Computed values

PBE+D3(BJ) run on bulk Janus 3R-molybdenum sulfide selenide finished: volume per atom = 18.3 Å³/atom
HSE06@PBE run on NbSeSBr2 (space group P-1, #2), two-dimensional crystal, 1 layer finished: valence band maximum below the vacuum level = 5.56 eV
PBE run on ordered NaTa0.5Nb0.5O3 (space group R3, #146) (remark: doubtful) finished: directionally averaged hole effective mass (harmonic mean) = 3.382 mₑ
HSEsol run on In3AlGa2N6 (space group P31m) (remark: doubtful: it includes the strain energy of another functional's geometry) finished: enthalpy of mixing ΔH_mix from the P3m1 end members InGaN2 and InAlN2 = -1.044 meV/atom
r²SCAN run on Cu3Sn (space group P63/mmc, #194), zinc substitutional on tin, 1 in 6 finished: a = 5.447 Å, c-axis length = 4.276 Å, ⟨d⟩ from the doped site to its 12 NNs = 2.637 Å, atomic volume change ΔΩ/Ω0 = -2.431 %
PBE run on hcp Al (space group P63/mmc), Bi substituting for Al, 1 in 48 (remark: doubtful) finished: DOS near EF (about ±0.4 eV) = 0.383 states/eV per atom
r²SCAN run on ordered Hg0.5Cd0.5Se0.5Te0.5 (space group Pmm2, #25), antimony substitutional on tellurium, 25% Sb finished: a = 4.436 Å, cell length b = 4.437 Å, c-axis length = 6.523 Å, ⟨d⟩ from the doped site to its 4 NNs = 2.750 Å, atomic volume change ΔΩ/Ω0 = -0.569 %
r²SCAN run on NiAs-type PtSn(10-10) surface, 10.7 Å film finished: DOS near EF (about ±0.2 eV) = 0.389 states/eV per atom
PET-OMAD-S (machine-learned potential) run on RbLaCl4 (space group R-3m, #166) finished: C44 = 22.41 GPa
LDA run on 2H-TaS2 (space group P63/mmc), sheet, 3 layers finished: work function Φ = 6.21 eV; vs experiment: TaS2 (P63/mmc): work function = 5.6 eV
HSE03 run on ordered Sc0.75In0.25N(100) surface (space group I4/mmm, #139), 9.0 Å film finished: EA = 2.23 eV
LDA run on TaWS4 (space group P-6m2), Nb substituting for W, 1 in 4 (remark: doubtful) finished: DOS near EF (about ±0.4 eV) = 0.444 states/eV per atom
PBE run on tantalum pentoxide (space group Pmmn, #59) finished: formation energy per atom = -2.84 eV atom⁻¹; vs experiment: Ta2O5 (phase not stated): formation enthalpy = -489 kcal/mol (298 K)
PBEsol run on ordered Ga0.8Al0.2P (space group Cm, #8), arsenic substitutional on phosphorus (site 4 of 5), 1 in 15 finished: calculated largest gap near EF = 1.502 eV, calculated E_LUMO − E_HOMO = 1.502 eV
PBE run on Mo2N (space group P63/mmc), neutral Mo vacancy, 24-atom cell finished: average outward displacement of the defect's nearest neighbors = 0.064 Å, maximum host-atom displacement = 0.179 Å
PBE+rVV10L run on PtAl, (110) slab, about 13 Å thick, with Ga for the outermost Al finished: DOS near EF (about ±0.2 eV) = 0.383 states/eV per atom